Simulation summary

With PBE+D3(BJ), we obtain for zinc blende GaBi an atomic volume of 32.0 Å³/atom.
Calculations on alpha-Si3N4 (P31c) (under biaxial strain of +2.4% in the (11-20) plane) with PBE yield an atomic volume of 11.0 Å³/atom. Experiment gives unstrained Si3N4 (P31c) a volume of 10.49 Å³/atom (diffraction).
Calculations on Li2TaNbO6 (R3) (+1.2% uniaxial strain along [0001]) with MACE-MPA-0 (machine-learned potential) yield an atomic volume of 11.0 Å³/atom.
With PBEsol, we obtain for PdNiAgIn2 (P3m1) (under biaxial strain of -1.5% in the (0001) plane) an atomic volume of 17.4 Å³/atom.
With PBEsol, we obtain for Pb2STe (R3m) an atomic volume of 37.8 Å³/atom.
Calculations on CaCNAs (R3m) with MACE-MPA-0 (machine-learned potential) yield an atomic volume of 21.4 Å³/atom.
With PET-OMAD-S (machine-learned potential), we obtain for LiAsF6 (R-3) (-1% uniaxial strain along [11-20]) an atomic volume of 12.2 Å³/atom.
Calculations on Ge7C (P3m1) with PET-OMat-S (machine-learned potential) yield an atomic volume of 20.9 Å³/atom.
Calculations on InAlSe3 (P63/mmc) with revPBE+D3(BJ) yield an atomic volume of 23.7 Å³/atom.
Calculations on Zr3Hg (Pm-3n) with PBEsol yield an atomic volume of 21.1 Å³/atom. When it is measured, the volume is 21.48 Å³/atom (diffraction).
With PBEsol, we obtain for CdHgS2 (P3m1) an atomic volume of 25.0 Å³/atom.
Calculations on Cd4P6ICl (C2) (-1.6% biaxial strain in the (010) plane) with PBE yield an atomic volume of 23.6 Å³/atom.